Simulation summary

| compound | space group | system | theory | remark | result | measured |
|---|---|---|---|---|---|---|
| cubic RbNiF3 | Pm-3m, cubic | using the KNiF3 cell parameters | GGA-PBE | - | net spin moment 0.00 μB per atom | unstrained RbNiF3 (6H, P63/mmc): saturation moment per atom = 0.152 μB |
| Mo | - | - | revPBE | - | atomic volume 15.9 Å³/atom | volume = 15.59 Å³/atom (diffraction) |
| MgZn2O3 | P-3m1 | at 3 GPa | GGA-PBE | - | lowest zone-centre optic mode frequency (negative when imaginary) 115.5 cm-1; direction-averaged optical dielectric constant 4.463 | - |
| BaSrHf2O6 | P4/mmm, tetragonal | P4/mmm-ordered, unlike-pair fraction 33% | DFT-LDA | doubtful: it includes the strain energy of another functional's geometry | energy difference ΔE with respect to the Fm-3m ordered configuration -3.756 meV/atom | - |
| Li2AgIn | Fm-3m, cubic | - | DFT-LDA | - | computed band-gap energy 0.00 eV | - |
| ZrSi5N8 | I-4 | - | GGA-PBEsol | - | volumetric mass density 3.874 g cm⁻³; nearest-neighbor distance averaged over all atoms 1.759 Å; unit-cell parameter a 6.687 Å; length of lattice vector c 6.591 Å; mean Zr-site bond distance (CN = 4) 1.997 Å | - |
| Ge5Si7 | P3m1, trigonal | - | MACE-MPA-0 (machine-learned potential) | - | atomic volume 21.5 Å³/atom | - |
| Cd3SeTe2 | P3m1, trigonal | - | DFT-LDA | without LO-TO splitting | highest phonon wavenumber at q = 0 (without LO–TO splitting) 187 cm-1 | - |